Calculated properties

MACE-MPA-0 (machine-learned potential) gives AuO2 (I41/amd) an average volume per atom of 14.5 A^3/atom.

DFT (r2SCAN) gives InGa<sub>5</sub>AsSb<sub>5</sub> (Cm, #8) an average volume per atom of 28.8 A^3/atom.

DFT (PBE) gives rubidium chloride (RbCl) (Pm-3m, #221) (+1% isotropic strain within the (110) plane) an average volume per atom of 32.6 A^3/atom. As measured, unstrained RbCl (Fm-3m) has a volume of 35.63 Å³/atom (diffraction).

DFT (PBEsol) predicts that thortveitite-type cadmium pyroarsenate ([001] axis strained uniaxially by -3.6%) has an average volume per atom of 13.8 A^3/atom. When unstrained Cd2As2O7 (C2/m) is measured, the volume is 13.55 Å³/atom (293 K, diffraction).

DFT (PBEsol) gives ordered Si<sub>1.5</sub>Ge<sub>0.5</sub>C (I-4m2, #119) an average volume per atom of 13.1 A^3/atom.

DFT (PBEsol) gives ordered GaP<sub>0.75</sub>As<sub>0.25</sub> (I-42m, #121) an average volume per atom of 20.7 A^3/atom.

PET-MAD-S 1.6 (machine-learned potential) predicts that B20 ruthenium monosilicide (+1% isotropic strain within the (001) plane) has an average volume per atom of 13.2 A^3/atom.

r²SCAN+D3(BJ) predicts that ordered PtS<sub>0.25</sub>SeTe<sub>0.75</sub> (Pm, #6) has an average volume per atom of 21.9 A^3/atom.

PBE+D3 gives β-silicon nitride (P6<sub>3</sub>/m, #176) (-1.6% isotropic strain within the (0001) plane) an average volume per atom of 10.3 A^3/atom. Measurements on unstrained Si3N4 (P63/m) find a volume of 10.39 Å³/atom (150 K, diffraction).

DFT (PBEsol) predicts that CoPt<sub>2</sub>NiGe<sub>4</sub> (Pm, #6) has an average volume per atom of 14.5 A^3/atom.

MACE-MPA-0 (machine-learned potential) predicts that Co3IrSi4 (R3) has an average volume per atom of 11.5 A^3/atom.

DFT (r2SCAN) gives titanium dibromide (TiBr<sub>2</sub>) (Fm-3m, #225) an average volume per atom of 24.9 A^3/atom.

DFT (PBE) predicts that titania (TiO<sub>2</sub>) (P4<sub>2</sub>/nmc, #137) has an average volume per atom of 10.2 A^3/atom. In the lab, TiO2 (P42/mnm) shows a volume of 10.39 Å³/atom (300 K, diffraction).

DFT (PBE) gives Hf<sub>2</sub>ZrSiO<sub>8</sub> (Cm, #8) (pressure: 5 GPa) an average volume per atom of 12.1 A^3/atom.

PET-MAD-S 1.6 (machine-learned potential) gives Ag2Ga2SeTe3 (Fmm2) an average volume per atom of 25.5 A^3/atom.

DFT (LDA) gives zinc-blende ZnS (F-43m, #216) (-1% isotropic strain within the (111) plane) an average volume per atom of 18.3 A^3/atom. In experiments on unstrained ZnS (F-43m), the volume is 20.51 Å³/atom (diffraction).

DFT (LDA) predicts that InSbTe3 (R3m) has an average volume per atom of 30.4 A^3/atom.

r²SCAN+rVV10 gives Ti<sub>3</sub>Mo<sub>3</sub>Co<sub>7</sub> (R3m, #160) (-0.75% isotropic strain within the (11-20) plane) an average volume per atom of 12.3 A^3/atom.

PET-MAD-S 1.6 (machine-learned potential) gives Hf2ZrRuN4 (Pmmm) (+1.6% biaxial strain in the (001) plane) an average volume per atom of 11.5 A^3/atom.

MEAM (force field) predicts that CoFe (Cmmm, #65) ([001] axis strained uniaxially by -0.5%) has an average volume per atom of 11.4 A^3/atom. Experiment gives unstrained CoFe (Pm-3m) a volume of 11.66 Å³/atom (diffraction).

DFT (PBE) gives CaMnO3 (Pnma) (spins alternating (010) planes) an average volume per atom of 10.6 A^3/atom.

DFT (PBE) gives L12 TiPd3 (Pm-3m) an average volume per atom of 15.1 A^3/atom. Measurements on TiPd3 (Pm-3m) find a volume of 13.94 Å³/atom (diffraction).

DFT (PBE) predicts that PdNiGe<sub>2</sub> (P2<sub>1</sub>/m, #11) has an average volume per atom of 15.2 A^3/atom.

Stillinger-Weber (force field) predicts that Cd<sub>6</sub>S<sub>3</sub>Se<sub>2</sub>Te (Cm, #8) ([100] axis strained uniaxially by +1%) has an average volume per atom of 27.3 A^3/atom.